At the PBE+U level, RbSrMnO3 (Cmce) shows an a-axis lattice constant of 5.918 Å, a b of 11.41 Å and a lattice parameter c of 12.55 Å.

According to SCAN, LaMnBiO (P4/nmm) (at 4 GPa) has a magnetic moment per atom of 0.00 μB/atom.

According to MACE-MPA-0 (machine-learned potential), Y2O3 (R-3c) has a volume per atom of 14.9 Å³ per atom. Experiment gives Y2O3 (Ia-3) a volume of 14.87 Å³/atom (diffraction).

At the DFT (LDA) level, the Sr-Ni compound SrNi<sub>5</sub> (P6/mmm) shows a calculated band gap of 0.00 eV.

According to optB86b-vdW, the In-Pb compound In<sub>3</sub>Pb (Cmmm) has a volume per atom of 27.7 Å³ per atom.

According to PET-OMat-S (machine-learned potential), C3 Ge3 Pb2 (P3m1) has a volume per atom of 17.9 Å³ per atom.

According to DFT-PBE, yttrium scandium gallium nitride (YScGaN<sub>3</sub>) (P3m1) (with the lattice vectors of YScInN<sub>3</sub>) has a directionally averaged hole effective mass (harmonic mean) of 0.598 m0.

At the PBEsol+D3(BJ) level, Ge1 N4 Si2 (Cc) (remark: doubtful) shows a directionally averaged hole effective mass (harmonic mean) of 1.341 m0.

At the DFT-PBE level, lanthanum yttrium lutetium oxide (La<sub>2</sub>YLuO<sub>6</sub>) (P3m1) (-1% equibiaxial strain in (0001)) shows an effective mass of electrons of 1.63 m0.

At the PBE+D3(BJ) level, F3 P3 Pt1 Ta2 (Cm) shows a volume per atom of 16.1 Å³ per atom.

According to DFT-PBEsol, the Sn-Sc-In compound Sn<sub>2</sub>ScIn (Fm-3m) has an electronic DOS in a window of about ±0.2 eV centered on the Fermi energy of 1.066 states/eV per atom.

At the vdW-DF-C09 level, scandium gallium oxide (ScGaO<sub>3</sub>) (R3c) (with the lattice vectors of ScAlO<sub>3</sub>) shows an effective mass of electrons of 0.58 m0.

According to DFT-PBE, the Mn-Ni-Ga compound Mn<sub>3</sub>Ni<sub>9</sub>Ga<sub>4</sub> (P4/mmm) (-1.6% equibiaxial strain in (001)) has an electronic DOS in a window of about ±0.4 eV centered on the Fermi energy of 0.596 states/eV per atom, a DOS spin polarization near E<sub>F</sub> of -17.10 %, a maximum atom-resolved spin moment of 3.344 Bohr magnetons, an elastic strain energy of 2.736 meV atom⁻¹ and an avg. in-plane stress (+ = tension) of -2.202 GPa.

At the rVV10 level, As2 Cl2 Sn1 V1 (P2/m) shows an electronic DOS in a window of about ±0.2 eV centered on the Fermi energy of 0.559 states/eV per atom, a DOS spin polarization near E<sub>F</sub> of 40.53 % and a maximum atom-resolved spin moment of 0.829 Bohr magnetons.

According to DFT (LDA), Sc2Al3BN6 (P3m1) has a volume per atom of 10.7 Å³ per atom.

According to SevenNet-l3i5 (machine-learned potential), Cs2DyCuCl6 (Fm-3m) has a volume per atom of 29.2 Å³ per atom.

At the DFT-PBE level, SrBaTi2O6 (P4/mmm) shows an effective mass of electrons of 0.60 m0.

According to DFT-PBEsol, barium calcium zirconium oxide (BaCaZr<sub>2</sub>O<sub>6</sub>) (Amm2) has a density of 5.285 g/cm^3, a ⟨d<sub>NN</sub>⟩ of 2.144 Å, an a-axis lattice constant of 8.256 Å, a b of 5.833 Å, a lattice parameter c of 5.949 Å and a mean first-shell distance at the Ca site of 2.277 Å.

According to SCAN, cesium cobalt zinc chloride (Cs<sub>6</sub>CoZnCl<sub>10</sub>) (I-42m) (4.5 GPa) has a maximum atom-resolved spin moment of 2.434 Bohr magnetons.

At the PBE+D3(BJ) level, NbSSe (P-3m1) shows an electronic DOS in a window of about ±0.2 eV centered on the Fermi energy of 0.887 states/eV per atom.

At the optB88-vdW level, the Ta-W-Ir compound TaWIr<sub>2</sub> (P4/mmm) shows a volume per atom of 15.6 Å³ per atom.

According to DFT (LDA), the Ru-Rh compound Ru<sub>5</sub>Rh (Pmm2) has an electronic DOS in a window of about ±0.4 eV centered on the Fermi energy of 0.912 states/eV per atom.

At the SevenNet-0 (machine-learned potential) level, hunchunite (Au<sub>2</sub>Pb) (+1.2% equibiaxial strain in (110)) shows an elastic strain energy of 1.200 meV atom⁻¹ and an avg. in-plane stress (+ = tension) of 0.732 GPa.

According to PET-OMAD-S (machine-learned potential), Cd1 S2 Se2 Zn3 (P3m1) has an E<sub>form</sub> of -0.67 eV/atom.